{"compound": "Cu₃In₂AlO₆(100) surface", "space_group": "C2/m", "system": "14.3 Å thin film", "method": "DFT (LDA)", "VBM depth below vacuum [eV]": 5.95}
{"compound": "rocksalt AlN(110) surface", "system": "12.9 Å thin film", "method": "DFT-r2SCAN", "VBM depth below vacuum [eV]": 4.75, "lab value": "AlN (P63mc): ionisation energy 9.5 eV (air-exposed epitaxial film, unchanged after sputter and anneal, synchrotron ARUPS)"}
{"compound": "TiSiO₄(100) surface", "space_group": "Cmmm", "system": "6.3 Å thin film", "method": "DFT-PBEsol", "VBM depth below vacuum [eV]": 7.80}
{"compound": "Bi3SbTe6", "space_group": "Cm", "system": "sheet, 2 layers", "method": "DFT (LDA)", "VBM depth below vacuum [eV]": 5.12}
{"compound": "tetragonal AgGaS₂(110) surface", "system": "10.2 Å thin film", "method": "PBE0@PBE", "VBM depth below vacuum [eV]": 7.18}
{"compound": "ScSbTe₃", "system": "freestanding sheet", "method": "DFT-PBEsol", "VBM depth below vacuum [eV]": 5.23}
{"compound": "zincblende ZnSe(110) surface", "space_group": "F4̄3m", "system": "14.2 Å thin film", "method": "DFT (LDA)", "VBM depth below vacuum [eV]": 5.90, "lab value": "ionisation energy 6.82 eV ((110) face, photothreshold)"}
{"compound": "WMoTe4", "space_group": "C2/m", "system": "sheet, 2 layers", "method": "HSE06@PBE", "remark": "doubtful: the step to a band edge, which was taken from another method's bands, may not hold here", "VBM depth below vacuum [eV]": 4.81}
{"compound": "Al₂AsSb(112̄0) surface", "space_group": "P3m1", "system": "8.4 Å thin film", "method": "HSE06@PBE", "VBM depth below vacuum [eV]": 5.44}
{"compound": "MgZnSSe(112̄0) surface", "space_group": "P3m1", "system": "8.1 Å thin film", "method": "revPBE+D3(BJ)", "VBM depth below vacuum [eV]": 6.08}
{"compound": "Al₂S₃(101̄1) surface", "space_group": "R3̄c", "system": "5.0 Å thin film", "method": "DFT-PBEsol", "VBM depth below vacuum [eV]": 6.16}
{"compound": "24H-CdI₂", "space_group": "P3m1", "system": "freestanding sheet, 2 monolayers", "method": "r²SCAN+D3(BJ)", "VBM depth below vacuum [eV]": 6.62}
{"compound": "InGaP₂(112̄0) surface", "space_group": "P3m1", "system": "6.0 Å thin film", "method": "DFT-PBEsol", "VBM depth below vacuum [eV]": 5.55}
{"compound": "InS", "space_group": "P6₃/mmc", "system": "freestanding sheet, 3 monolayers", "method": "HSE06@PBE", "VBM depth below vacuum [eV]": 6.45}
{"compound": "NaCl-type SnSe(001) surface", "system": "12.0 Å thin film", "method": "DFT-r2SCAN", "VBM depth below vacuum [eV]": 4.28, "lab value": "SnSe (orthorhombic (GeS-type, Pnma)): ionisation energy 4.92 eV ((100) face, XPS secondary cut-off)"}
{"compound": "ScInGaN₃(112̄0) surface", "space_group": "P3m1", "system": "6.3 Å thin film", "method": "DFT-PBEsol", "VBM depth below vacuum [eV]": 4.57}
{"compound": "rocksalt NaH(001) surface", "system": "7.2 Å thin film", "method": "DFT-r2SCAN", "VBM depth below vacuum [eV]": 4.39}
{"compound": "delafossite AgRhO2", "space_group": "R-3m", "system": "(11-20) surface, 9.3 Å film", "method": "DFT-HSE06", "VBM depth below vacuum [eV]": 5.43}
{"compound": "In₄GaAs₅(100) surface", "space_group": "Imm2", "system": "8.6 Å thin film", "method": "DFT-r2SCAN", "VBM depth below vacuum [eV]": 5.17}
{"compound": "TlI", "space_group": "Cmcm", "system": "sheet, 4 layers", "method": "DFT-PBE", "VBM depth below vacuum [eV]": 4.93, "lab value": "TlI (Cmcm): ionisation energy 5.6 eV (photoelectric emission)"}
{"compound": "t-HfO₂(100) surface", "system": "5.4 Å thin film", "method": "DFT (LDA)", "VBM depth below vacuum [eV]": 5.26}
{"compound": "wurtzite BeTe(112̄0) surface", "space_group": "P6₃mc", "system": "16.0 Å thin film", "method": "DFT-HSE06", "VBM depth below vacuum [eV]": 5.72}
{"compound": "InAlO₃(112̄0) surface", "space_group": "R3m", "system": "4.9 Å thin film", "method": "HSE06@PBE", "VBM depth below vacuum [eV]": 7.36}
{"compound": "antifluorite Li₂S(111) surface", "space_group": "Fm3̄m", "system": "9.9 Å thin film", "method": "DFT-PBEsol", "VBM depth below vacuum [eV]": 4.62}